Computed values

At the HSE level, Be₂CdS₃ (space group Cc, monoclinic) shows a cell parameter a of 6.323 Å, a lattice parameter b of 11.08 Å, a cell parameter along the c axis of 6.243 Å, a ρ of 3.615 g/cm^3, a mean nearest-neighbour distance of 2.167 Å and a β (conventional cell) of 107.9 deg. In the lab, Ge (P63/mmc) shows a = 3.986, c = 6.577 Å (nanostructure, synchrotron X-ray diffraction). At the r²SCAN level, hexagonal-diamond Ge shows a cell parameter a of 3.995 Å and a cell parameter along the c axis of 6.601 Å. According to r²SCAN, Pb substituting for Fe in FeSn2 (space group Fmmm) (1 in 12) has a cell parameter a of 5.385 Å, a lattice parameter b of 9.463 Å, a cell parameter along the c axis of 9.558 Å, an average distance from the dopant site to its 10 nearest neighbors of 3.031 Å and an atomic volume change ΔΩ/Ω_0 of 5.535 %. At the r²SCAN level, ordered Ta₃W₀.₅Mo₀.₅ (space group I4/mmm, tetragonal) shows a cell parameter a of 4.600 Å and a cell parameter along the c axis of 13.14 Å. At the r²SCAN level, Cd substituting for Tl (12-fold site) in AgTl3Te2 (space group P21/c) (1 in 12) shows a cell parameter a of 11.24 Å, a lattice parameter b of 7.552 Å, a cell parameter along the c axis of 9.990 Å, an average distance from the dopant site to its 12 nearest neighbors of 3.580 Å and an atomic volume change ΔΩ/Ω_0 of -0.562 %. According to HSE, AuBr₄Fr₅ (space group Fmmm, orthorhombic) has a cell parameter a of 7.508 Å, a lattice parameter b of 7.507 Å and a cell parameter along the c axis of 37.53 Å. At the r²SCAN level, substitutional rhodium on the tin site in A15 SnV₃ (substituted fraction x = 1/8) shows a cell parameter a of 4.911 Å, an average distance from the dopant site to its 12 nearest neighbors of 2.678 Å and an atomic volume change ΔΩ/Ω_0 of -1.459 %. According to r²SCAN, substitutional lead on the gallium site (site 1 of 2) in CdGa₂Se₂Te₂ (space group P1, triclinic) (with 25% lead) has a cell parameter a of 5.996 Å, a lattice parameter b of 5.991 Å, a cell parameter along the c axis of 7.274 Å, an average distance from the dopant site to its 4 nearest neighbors of 2.936 Å and an atomic volume change ΔΩ/Ω_0 of 3.610 %. According to r²SCAN, Au₂Sn₃ (space group P6₃/mmc, hexagonal) has a cell parameter a of 4.607 Å, a cell parameter along the c axis of 13.24 Å, a ρ of 10.24 g/cm^3, a mean nearest-neighbour distance of 2.848 Å and a minimum distance between any two atoms of 2.804 Å. At the r²SCAN level, substitutional cobalt on the rhodium site (next to 3 Ir and 9 Rh) in IrRh₄ (space group R3̄m, rhombohedral) (substituted fraction x = 1/28) shows a cell parameter a of 2.690 Å, a cell parameter along the c axis of 32.93 Å, an average distance from the dopant site to its 12 nearest neighbors of 2.670 Å and an atomic volume change ΔΩ/Ω_0 of -0.404 %. According to r²SCAN, CuPd₂Sc₃ (space group P3̄m1, trigonal) has a cell parameter a of 4.630 Å and a cell parameter along the c axis of 11.38 Å. According to r²SCAN, substitutional antimony on the phosphorus site (6-fold site) in MgP₄V₆ (space group P6̄m2, hexagonal) (substituted fraction x = 1/12) has a cell parameter a of 7.313 Å, a cell parameter along the c axis of 3.296 Å, an average distance from the dopant site to its 6 nearest neighbors of 2.623 Å and an atomic volume change ΔΩ/Ω_0 of 2.651 %.